r²SCAN gives ZrPb4Ge5 (space group I-4) a volume of 31.4 Å³ per atom.
GGA-PBE gives Mg3Y2Bi4 (space group P-43m) a volume of 37.8 Å³ per atom.
GGA-PBE predicts that MnCd (space group #221) has a volume of 17.7 Å³ per atom.
GGA-PBE gives Pt2GeSi (space group #11) (biaxially strained by +1% in the (010) plane) a volume of 16.3 Å³ per atom.
GGA-PBE gives Ga2Al3P2As3 (space group #44) a volume of 22.5 Å³ per atom.
PET-OMat-S (machine-learned potential) gives Pt3Pd3GeSi2 (space group #38) a volume of 15.1 Å³ per atom.
PET-OMat-S (machine-learned potential) predicts that BaSr2Ti2SnO9 (space group #156) (biaxially strained by +1% in the (11-20) plane) has a volume of 13.3 Å³ per atom.
In experiments on Ag2PbO2 (C2/c), the volume is 17.34 Å³/atom (diffraction). CHGNet 0.3.0 (machine-learned potential) gives Ag2PbO2 (space group #15) a volume of 18.5 Å³ per atom.